Calculated properties

LiAlI4, two-dimensional crystal, cell parameters taken from LiFeI4 / AM05 / ionization potential (IP): 5.60 eV
cubic perovskite BaTiO3, under uniaxial strain of -2.4% in the [110] direction / SevenNet-l3i5 (machine-learned potential) / volume: 13.0 Å3/atom [experiment: unstrained BaTiO3 (Pm-3m): volume 12.89 Å³/atom (diffraction)]
monoclinic Ta2TiVC4 in P2/m, No. 10 / GGA-PBE / volume: 10.4 Å3/atom
orthorhombic AgAsF4 in Cmmm, No. 65 / GGA-PBE / volume: 16.8 Å3/atom